Mo₅La (#123)
functional: HSE06
volume: 18 Å³/atom

InGaN2 (Cm)
functional: PET-OMAD-S (machine-learned potential)
volume: 13 Å³/atom

Ba2MnTeO6 (Fm-3m), +0.75% biaxial strain in the (001) plane
functional: PBE0
remark: not the ground state
volume: 14 Å³/atom
experiment: unstrained Ba2MnTeO6 (Fm-3m): volume 13.91 Å³/atom (diffraction)

Ba₂Sb₂O₇ (#74)
functional: SevenNet-l3i5 (machine-learned potential)
volume: 15 Å³/atom

MoTiGeC₃ (#156), biaxial ε_∥ = +0.8%, (0001) plane
functional: PET-MAD-S 1.6 (machine-learned potential)
volume: 13 Å³/atom

MgK₂Br₂I₂ (#139)
functional: r2SCAN
volume: 36 Å³/atom

wurtzite boron monophosphide (#186)
functional: MACE-MPA-0 (machine-learned potential)
volume: 12 Å³/atom
experiment: BP (F-43m): volume 11.68 Å³/atom (diffraction)

In₂LaRbCl₆ (#146), biaxial ε_∥ = -0.8%, (10-10) plane
functional: PBEsol
volume: 35 Å³/atom